Simulation summary

Q: What does r2SCAN+rVV10 give for orthorhombic In$_{5}$P$_{3}$Te$_{3}$ (Pmm2)?
A: The formation energy is -0.36 eV atom⁻¹.

Task: estimate the DFT (r2SCAN) result for an interstitial helium atom (He$_\text{i}$) in rhombohedral PtSi$_{64}$ (R-3m).
Answer: E$_{b}$ of one added He atom -1.05 eV, volume occupied by a single inserted He atom 3.9 Å^3 and change in total cell magnetisation on addition of one helium atom 0.00 μB

Task: estimate the r2SCAN+rVV10 result for orthorhombic TaNb$_{2}$W$_{2}$ (Cmcm) (remark: with spin-orbit coupling).
Answer: signed distance to the hull of all other phases (positive above) 31 meV atom⁻¹

Task: estimate the DFT (r2SCAN) result for tetragonal KNaGdNbO$_{5}$(1 1 2) (P4/nmm).
Answer: E$_{surf}$ 0.72 J/m2

Q: What does RPBE give for the (10-10) surface of La7Pd3 (P63mc)?
A: The E$_{ads}$(H) from RPBE is -0.619 eV, the ΔE_CO* (RPBE) is -2.65 eV and the RPBE adsorption energy of H relative to that of CO is 2.03 eV.

Q: What does HSEsol give for In2Se2S (I41md)?
A: The formation energy is -0.61 eV atom⁻¹.

Q: What does DFT (r2SCAN) give for CaRuSi2 (P21/m)?
A: The mean atomic volume is 18.1 A^3/atom.

Task: estimate the a calculation of effective masses (r2SCAN on HSE06's structure, without spin-orbit coupling) result for orthorhombic Pb$_{3}$O$_{4}$ (Pbam).
Answer: separation ΔE between the top valence band and the next lower band at the hole band edge 0.86 eV

Task: estimate the DFT-PBEsol result for hexagonal Nb$_{5}$Si$_{3}$B(11-20) (P6$_{3}$/mcm).
Answer: work function Φ 4.51 eV

Task: estimate the DFT (r2SCAN) result for hexagonal HfCoGa(11-21) (P-62m).
Answer: E$_{ad}$ of O using r²SCAN -2.393 eV

Task: estimate the DFT (r2SCAN) result for triclinic Ba$_{7}$MnAl$_{16}$O$_{32}$ (P1) (remark: the magnetic order is undecided).
Answer: maximum on-site magnetic moment 4.09 μB, μ_0M_s 0.07 T and energy gain of the FM state over the most stable alternative spin configuration 0.0 meV per magnetic atom

Q: What does DD-r2SCANH with spin-orbit coupling give for chalcopyrite MgSnAs$_{2}$ (I-42d)?
A: The calculated band gap E$_{g}$ is 1.34 eV.

Task: estimate the hybrid DFT (HSE06) result for chalcopyrite MgSiAs$_{2}$.
Answer: calculated direct band gap 1.76 eV and calculated band gap including spin-orbit coupling 1.72 eV
Experimentally, it has a band gap of 1.83 eV.

Task: estimate the G₀W₀@r2SCAN result for SrCdGeS4 (Ama2).
Answer: calculated E$_{g}$^G₀W₀ 3.94 eV
In the lab, it shows a band gap of 2.6 eV (orthorhombic).

Q: What does hybrid DFT (HSE06) give for 3R-CuAlO$_{2}$?
A: The calculated band gap E$_{g}$ is 3.52 eV.

Q: What does r2SCAN+rVV10 give for hexagonal TaVB$_{4}$ (P6/mmm)?
A: The net magnetic moment μ is 0.00 μB/atom.

Q: What does hybrid DFT (HSE06) give for cubic Pb(SO$_{3}$)$_{2}$ (Pa-3) (non-spin-polarized)?
A: The mean atomic volume is 15.4 A^3/atom.

Task: estimate the DFT (r2SCAN) result for Tc2FeCo (F-43m) (no spin).
Answer: mass density 10.45 g/cc, cohesive energy per atom 4.94 eV atom⁻¹ and D(E$_{F}$) 1.336 per eV per atom

Task: estimate the HSEsol result for Pb7Ga16SnTe16Se16 (C2).
Answer: formation energy -0.53 eV atom⁻¹

Task: estimate the r2SCAN+rVV10 result for tetragonal ordered NaIn$_{0.5}$Al$_{0.5}$Te$_{2}$(1 0 2) (I-4).
Answer: E$_{surf}$ 0.40 J/m2

Task: estimate the r2SCAN+rVV10 result for tetragonal RbCu$_{4}$Se$_{3}$ (P4/mmm).
Answer: calculated band gap E$_{g}$ 0.00 eV

Q: What does DFT (r2SCAN) give for PrIn2Bi (No. 123)?
A: The G is 21 GPa and the elastic modulus (E) is 56 GPa.

Task: estimate the r2SCAN+rVV10 result for the (0001) surface of Bi3OTe3 (P63/m).
Answer: work function Φ 4.14 eV

Task: estimate the r2SCAN+U result for Na32Mn7TiO32 (P1).
Answer: formation energy -1.81 eV atom⁻¹

Q: What does HSE06, as a correction to r2SCAN give for hexagonal Bi$_{2}$Si$_{3}$O$_{9}$(0001) (P6$_{3}$/m)?
A: The depth of the HSE06 conduction band minimum below the vacuum level is 0.17 eV and the HSE06-calculated ionization energy (IE) is 5.44 eV.

Q: What does DFT (r2SCAN) give for triclinic Sc$_{5}$Zr$_{4}$N$_{10}$ (P-1)?
A: The formation energy is -2.01 eV atom⁻¹.

Task: estimate the DFT (r2SCAN) result for monoclinic Fe$_{3}$CoGa (Cm).
Answer: bulk elastic modulus 165 GPa

Task: estimate the DFT-PBEsol result for orthorhombic La$_{3}$Ru$_{8}$B$_{6}$(0 1 1) (Fmmm).
Answer: E$_{surf}$ 2.09 J/m2

Q: What does DFT (r2SCAN) give for trigonal Sr$_{2}$AlGe$_{3}$(01-12) (P3m1)?
A: The E$_{surf}$ is 0.57 J/m2.

Q: What does DFT (r2SCAN) give for hexagonal SrRh$_{6}$Si$_{3}$As (P-6m2)?
A: The formation energy is -0.81 eV atom⁻¹.

Q: What does a hydrogen-like model (on r2SCAN+rVV10's band mass) give for interstitial Cu in CuHg2InSe4 (Cm) (remark: a hydrogen-like estimate)?
A: The HSE06 donor ionization energy is 0.01 eV and the deepest defect energy level above the VBM or below the CBM, whichever is closer (DFT-HSE06) is 0.01 eV.

Task: estimate the DFT (r2SCAN) result for CaHf15O31 (P1).
Answer: G 94 GPa and elastic modulus (E) 245 GPa